DFT results

Zr₃Cr₂C₂N₃ (I4mm, no. 107) by M06-SX → largest spin moment on one atom 3.319 μB
TiNi₂Al₅ (Cm, no. 8) by TM → density of states within about 0.2 eV of the Fermi level 0.450 states/eV per atom
TeAsCl (P3m1, no. 156) by rev-vdW-DF2 (remark: doubtful: two programs disagree under rev-vdW-DF2) → mean electron mass 0.18 electron masses
Pt₂Si (I4/mmm, no. 139) by PET-OMat-S (machine-learned potential) → volume 15.7 Å³ per atom [experimental value: volume 15.49 Å³/atom (diffraction)]